First-principles data

DFT-r2SCAN predicts that Pd4AuHg2Sn (P4/mmm) has an elastic shear modulus of 29 GPa and an elastic modulus (E) of 82 GPa.
DFT-r2SCAN predicts that Sr$_{2}$ZnGe$_{2}$O$_{7}$ (P$\bar{4}$2$_{1}$m) has a heat of formation of -2.39 eV atom⁻¹.
r2SCAN+U predicts that V$_{2}$SiO$_{5}$ (Fddd) has a maximum on-site magnetic moment of 1.48 Bohr magnetons, a magnetisation μ$_{0M}$ of 0.00 T and an energy change from FM to the most stable non-FM ordering of -101.4 meV per magnetic atom.
DFT-HSE06 predicts that Cs$_{2}$LiAsO$_{4}$ (Cmc2$_{1}$) has a calculated E$_{g}$^dir of 5.82 eV.
r2SCAN+U gives Cs4CoSiO6 (Amm2) a maximum on-site magnetic moment of 2.92 Bohr magnetons, a magnetisation μ$_{0M}$ of 0.00 T and an energy change from FM to the most stable non-FM ordering of -13 meV per magnetic atom.
harmonic phonons (r2SCAN+U+rVV10, with PBE+U+D3's Born charges) predicts that MnSeO$_{3}$ (P$\bar{3}$1m) has a lowest optical phonon frequency at Γ from r2SCAN+U (negative if imaginary) of 107 cm⁻¹, a r2SCAN+U wavenumber of the highest optical mode at Γ excluding the non-analytical term of 802 cm⁻¹, a r2SCAN+U frequency of the lowest cell-doubling zone-boundary phonon (imaginary modes listed as negative) of -12 cm⁻¹ and an upper limit of the r²SCAN+U phonon spectrum of 803 cm⁻¹.
DFT-HSE06 predicts that Ba$_{2}$AuSbO$_{3}$ (I4mm) has a calculated electronic band gap of 0.28 eV.
DFT-r2SCAN predicts that LiLa$_{2}$Ni$_{2}$N$_{3}$ (Immm) has a volume per atom of 16.6 Å3/atom.
DFT-r2SCAN gives Na$_{3}$Ru$_{2}$O$_{6}$ (Cm) a maximum on-site magnetic moment of 1.23 Bohr magnetons, a magnetisation μ$_{0M}$ of 0.00 T, a magnitude of the spin polarization at the Fermi level of 0.0 % and an energy change from FM to the most stable non-FM ordering of -5.3 meV per magnetic atom.
DFT-PBEsol predicts that BaMo$_{3}$O$_{3}$N$_{2}$ (P$\bar{4}$m2) (compare: mixture) has an electronic band gap from the PBE functional revised for solids (PBEsol) of 0.00 eV.
DFT-HSE06 predicts that K$_{2}$NaAs (F$\bar{4}$3m) has a calculated E$_{g}$^dir of 1.23 eV.
When Cs2KRhF6 (Fm-3m) is measured, the density is 4.59 g/cm³ (elpasolite, powder). r2SCAN+rVV10 gives Cs$_{2}$KRhF$_{6}$ (Fm$\bar{3}$m) a calculated density of 4.78 g/cm^3, a formation energy with respect to competing phases of -55 meV per atom and a cohesive energy E$_{c}$ of 4.07 eV atom⁻¹.
DFT-r2SCAN predicts that Li$_{2}$MnF$_{6}$ (P$\bar{3}$m1) (remark: the magnetic order is undecided) has a maximum on-site magnetic moment of 2.45 Bohr magnetons and a magnetisation μ$_{0M}$ of 0.39 T.
r2SCAN+U+rVV10 predicts that RbMnTiO$_{4}$ (C2/m) has a magnetization M of 0.00 Bohr magnetons per atom.
DFT-PBE gives Ti$_{3}$Ni$_{7}$Al$_{5}$ (R3m) a magnetization M of 0.00 Bohr magnetons per atom.
DFT-HSE06 predicts that CaSnBr$_{4}$ (C2/m) has a calculated E$_{g}$^dir of 3.38 eV.
DFT-r2SCAN predicts that IrIn$_{2}$ (Fddd) has a volume per atom of 20.0 Å3/atom.
Experiment gives Mg3Ir (P63/mmc) a volume of 18.43 Å³/atom (diffraction). DFT-r2SCAN gives Mg3Ir (P63/mmc) a volume per atom of 18.4 Å3/atom.
r2SCAN with spin-orbit coupling, self-consistent gives Mn$_{2}$FeSb$_{2}$ (Ibam) a MCA constant K from self-consistent r2SCAN calculations of 0.22 MJ/m³ and a magnetocrystalline anisotropy energy (MAE) per magnetic atom from self-consistent r²SCAN calculations of 0.047 meV.
DFT-r2SCAN predicts that CeNi$_{2}$As$_{2}$ (P4/nmm) has a calculated density of 8.17 g/cm^3, a formation energy with respect to competing phases of -34 meV per atom, a cohesive energy E$_{c}$ of 4.71 eV atom⁻¹ and a DOS at E$_{F}$ of 0.63 per eV per atom.
DFT-r2SCAN predicts that MnFe3Co2 (P-3m1) has a calculated density of 8.05 g/cm^3, a cohesive energy E$_{c}$ of 4.55 eV atom⁻¹ and a DOS at E$_{F}$ of 0.65 per eV per atom.
DFT-r2SCAN gives ordered In$_{0.5}$Ga$_{0.5}$F$_{3}$ (R$\bar{3}$) a calculated density of 4.77 g/cm^3, a formation energy with respect to competing phases of -6 meV per atom and a cohesive energy E$_{c}$ of 4.17 eV atom⁻¹.
In experiments on CaSnN2 (R-3m), the band gap is 2.3 eV (UV-vis diffuse reflectance). HSE06 with spin-orbit coupling gives CaSnN2 (R-3m) a calculated electronic band gap of 2.77 eV.
r2SCAN+rVV10 gives Ba$_{2}$AsCl (I4$_{1}$/amd) a volume per atom of 35.8 Å3/atom.
a learned potential, on a structure that the potential relaxed and DFT didn't gives MoGa$_{2}$ (Cmcm) a volume of the MLFF-optimized structure without DFT optimization of 15.03 Å3/atom, a ΔE$_{f}$ with both energy and relaxation from an ML potential instead of DFT of -0.212 eV atom⁻¹ and a MLP-predicted formation energy with respect to competing phases for a structure relaxed by the MLP only, without DFT of -16 meV per atom.
DFT-HSE06 predicts that CsInBr4 (I41/a) has a calculated E$_{g}$^dir of 4.22 eV.
DFT-r2SCAN predicts that Ag2GaAlTe4 (I-4) has a heat of formation of -0.39 eV atom⁻¹.
DFT-r2SCAN predicts that Dy$_{2}$Al$_{3}$Si$_{2}$ (C2/m) (remark: 4f moments left out) has a magnetization M of 0.00 Bohr magnetons per atom.
r2SCAN+U predicts that FeVWO7 (P-1) has a calculated density of 3.79 g/cm^3.
DFT-r2SCAN gives SrCaCu (Pnma) a calculated density of 3.08 g/cm^3, a cohesive energy E$_{c}$ of 2.65 eV atom⁻¹ and a DOS at E$_{F}$ of 0.72 per eV per atom.
DFT-r2SCAN predicts that Ti2Mn2CuAl (C2/m) has a calculated electronic band gap of 0.00 eV.
DFT-PBE predicts that Cs$_{2}$CdCrCl$_{6}$ (P4$_{2}$/mnm) has a heat of formation of -1.48 eV atom⁻¹.